First-principles data

DFT (LDA) run on TaTe4W (P-6m2), +3% biaxial strain parallel to (0001) finished: D(E) averaged from about 0.2 eV below to about 0.2 eV above EF = 0.516 states/eV per atom
DFT-PBE run on O6RuSr2Zr (C2/m), under uniaxial strain of -0.75% in the [100] direction finished: volume = 13.3 Å³/atom
GW (G0W0 from PBE) run on GeO8Si3 (C2/m), 6 GPa finished: theoretical minimum vertical band gap = 6.937 eV
DFT-PBEsol run on CHfN3Ti3 (R3m), +4.5% biaxial strain parallel to (0001) finished: volume = 10.6 Å³/atom
DFT-PBE run on Fe3Ni2 (Immm) finished: unit-cell parameter a = 2.632 angstrom, b = 3.266 angstrom, cell parameter along the c axis = 13.35 angstrom, mass per unit volume = 8.246 g/cc, avg. NN distance rNN = 2.464 angstrom
PET-MAD-S 1.6 (machine-learned potential) run on AgGa (Pm-3m) finished: volume = 17.4 Å³/atom [measured: volume 15.94 Å³/atom (diffraction)]
WC run on PtS2Se2Zr, sheet, uniaxially strained by +4.5% along a shortest lattice vector finished: CBM effective mass = 0.42 m₀
DFT-r2SCAN run on SZn (P3m1), -3.6% biaxial strain parallel to (0001), zero out-of-plane strain finished: avg. NN distance rNN = 2.276 angstrom, min. S–1NN distance = 2.275 angstrom, longest S–X distance (X = first-shell neighbor) = 2.287 angstrom
DFT-PBEsol run on θ-TaN (P-6m2), at 6 GPa finished: ΔV/V0 = -1.584 %
DFT-r2SCAN run on Al2GaN3 (P3m1) finished: static εr = 8.5
DFT-PBEsol run on Nb2O10TaV (Pm) finished: harmonic average of the effective mass of holes over crystal directions = 2.619 m₀
SevenNet-l3i5 (machine-learned potential) run on CuFe2Se4 (Fd-3m) (remark: without LO-TO splitting) finished: maximum zone-center phonon frequency (no LO-TO splitting) = 303 cm⁻¹
optB88-vdW run on AlGa2N4Y (I-4) finished: CBM effective mass = 0.26 m₀
DFT-r2SCAN run on K2NbO6Ta (Fm-3m) finished: theoretical minimum vertical band gap = 2.150 eV
PBE+D3(BJ) run on VWP2Cl2 (P-6m2) finished: volume = 16.1 Å³/atom
rev-vdW-DF2 run on PbSb2Si (R3m) finished: volume = 35.1 Å³/atom
DFT (LDA) run on NbS4V (P-6m2) finished: D(E) averaged from about 0.2 eV below to about 0.2 eV above EF = 0.894 states/eV per atom, DOS spin polarization near EF = -8.19 %, largest on-site spin moment = 0.295 Bohr magnetons
PET-OMAD-S (machine-learned potential) run on tetragonal spinel LiNbO4Zn, under uniaxial strain of +0.8% in the [001] direction finished: strain energy = 0.181 meV atom⁻¹, σ (uniaxial, tension positive) = 0.688 GPa
PET-OMat-S (machine-learned potential) run on Hf3N4Zr (Cmmm), under uniaxial strain of +1% in the [001] direction finished: strain energy = 1.105 meV atom⁻¹, σ (uniaxial, tension positive) = 2.989 GPa
GLLB-SC run on BrCd2Cl3 (P3m1) finished: CBM effective mass = 0.40 m₀
revPBE run on MgZn2S3 (P3m1) finished: theoretical bandgap = 2.39 eV
TPSS run on TeSO6 (R-3), at 3 GPa finished: volume = 9.6 Å³/atom
PBE+D3(BJ) run on AlCu2GaTe4 (I-4), under uniaxial strain of +2.4% in the [100] direction finished: CBM effective mass = 0.05 m₀
PW91 run on Pd3Te (Fm-3m) finished: D(E) averaged from about 0.2 eV below to about 0.2 eV above EF = 0.462 states/eV per atom, mean Fermi velocity ⟨vF⟩ = 6.373 10⁵ m/s
PBE0 run on As2GaIn (P3m1), in the InGaSb2 lattice finished: theoretical bandgap = 0.00 eV [measured: unstrained Ga0.5In0.5As (alloy, F-43m): band gap 0.75 eV]
DFT-PBE run on Na2O5Si2 (P4/mmm), +1% biaxial strain parallel to (100), zero out-of-plane strain finished: avg. NN distance rNN = 1.896 angstrom, min. O–1NN distance = 1.702 angstrom, longest O–X distance (X = first-shell neighbor) = 1.767 angstrom
MACE-MPA-0+D3(BJ) (machine-learned potential) run on CsBiZr2O6 (P4/mmm) finished: volume = 14.8 Å³/atom
DFT-PBEsol run on As2Cu3I2Ta (Cmm2), 6 GPa finished: longest As–X distance (X = first-shell neighbor) = 2.476 angstrom, ΔV/V0 = -12.85 %
PET-MAD-S 1.6 (machine-learned potential) run on NaNbO3 (Amm2) finished: volume = 12.4 Å³/atom [measured: NaNbO3 (Pbcm): volume 11.88 Å³/atom (diffraction)]
MACE-MPA-0 (machine-learned potential) run on YAgOTe (P3m1) (remark: doubtful: it relaxed to a cell whose proportions differ from the given one's by over 8%; without LO-TO splitting) finished: maximum zone-center phonon frequency (no LO-TO splitting) = 311 cm⁻¹
DFT-PBE run on Co4NiRh2 (Imm2), -2.4% biaxial strain parallel to (100) finished: volume = 11.6 Å³/atom
DFT-r2SCAN run on BCaNiO4 (Ccc2) finished: magnetization M = 0.00 μB per atom